First-principles data

trigonal Mo3ZrSe5Te3 [P3m1] by rev-vdW-DF2 -> heat of formation -0.50 eV atom⁻¹
monoclinic WSSe [Cm], +1.6% (100) biaxial strain by PET-MAD-S 1.6+D3(BJ) (machine-learned potential) -> volume per atom 19.9 Å³ per atom
CoTa2O6 [P42/mnm] by r2SCAN -> magnetic moment per atom 0.33 μB per atom
MnRhHg2 [Fm-3m], at 3 GPa by LDA (VWN) -> DOS within ~0.2 eV of E_F 0.649 states/eV per atom, mean Fermi speed 4.596 10⁵ m/s, spin polarization around the Fermi energy -24.15 %, largest atomic spin magnetic moment 3.675 μB
trigonal Co2Ru3 [P-3m1] by MACE-MPA-0 (machine-learned potential) -> volume per atom 13.8 Å³ per atom
theta-tantalum(III) nitride, uniaxial ε_[0001] = +3.6%, ε_⊥ = 0 by PET-OMat-S (machine-learned potential) -> energy difference ΔE with respect to the unstrained lattice 29.43 meV per atom, uniaxial tensile stress (negative in compression) 22.47 GPa
tetragonal Al2FeLaO6 [P4/mmm] by r2SCAN (remark: not the ground state) -> theoretical density 5.663 g cm⁻³, average nearest-neighbour interatomic distance 1.981 Å, unit-cell parameter a 3.706 Å, c-axis length 7.361 Å, ⟨d_NN⟩ (Fe site, 12-fold coordination) 2.578 Å
calcite-type ScBO3 [R-3c], +3.6% shear strain between [0001] and [1-100] by PET-OMat-S (machine-learned potential) -> energy difference ΔE with respect to the unstrained lattice 2.791 meV per atom, shear stress component 2.476 GPa
TaNbP2 [P-6m2], at 16 GPa by r2SCAN -> DOS within ~0.2 eV of E_F 0.141 states/eV per atom
A15 vanadium-gallium [Pm-3n] by PBE -> DOS within ~0.2 eV of E_F 1.874 states/eV per atom
Cd2SSe, free-standing 2D crystal by PET-OMAD-S (machine-learned potential) -> lowest optical phonon frequency at Γ (imaginary shown as negative) 53.40 1/cm
Sn2GeSiO8 [Cmm2], +1% biaxial strain in the (001) plane by rigid-ion Morse (force field) -> volume per atom 10.5 Å³ per atom
monoclinic ZnHgS2 [Cm] by SevenNet-l3i5 (machine-learned potential) -> heat of formation -0.44 eV atom⁻¹
PtSe, sheet, on the lattice of PtTe by rev-vdW-DF2 -> DOS within ~0.2 eV of E_F 0.762 states/eV per atom
orthorhombic Al3B3N4As2 [Amm2] by PBE+D3(BJ) (remark: doubtful) -> DOS within ~0.4 eV of E_F 0.200 states/eV per atom
monoclinic yttrium orthotantalate [P2_1], shear strain of +2.25% between the [001] and [010] directions by PBEsol -> average nearest-neighbour interatomic distance 2.036 Å, d_min(Ta–first shell) 1.968 Å, longest Ta–X distance (X = first-shell neighbor) 2.176 Å
MoSn4S10 [P-3m1] by vdW-DF-cx -> heat of formation -0.65 eV atom⁻¹
tetragonal Na3K2Br5 [I4/mmm] by PBEsol -> theoretical density 3.027 g cm⁻³, average nearest-neighbour interatomic distance 2.973 Å, unit-cell parameter a 4.421 Å, c-axis length 30.69 Å, ⟨d_NN⟩ (Br site, 6-fold coordination) 3.108 Å
hexagonal MoSeTe [P-6m2], (0001)-plane biaxial strain: -4.5%, cell clamped out of plane by HSE06@PBE -> theoretical E_gap 0.58 eV
vacancy-ordered double perovskite rubidium hexachlorostannate(IV) by PBE+D3(BJ) -> theoretical lowest direct band-gap energy E_dir 2.468 eV; vs lab value: optical gap = 4.42 eV (powder, diffuse reflectance)
monoclinic Sc3La4LuSi4 [C2/m], -1% [001] uniaxial strain by PBEsol -> theoretical E_gap 0.00 eV
In8Sb7As [Fmm2] by PBEsol -> volume per atom 33.8 Å³ per atom
rock-salt calcium monosulfide [Fm-3m], at 2 GPa by PET-MAD-S 1.6 (machine-learned potential) -> volume per atom 22.5 Å³ per atom; vs lab value: CaS (Fm-3m) at ambient pressure: volume = 23.03 Å³/atom (diffraction)
trigonal Zn2CdMg3O6 [P3m1], +2% (0001) biaxial strain by LDA -> theoretical lowest direct band-gap energy E_dir 0.728 eV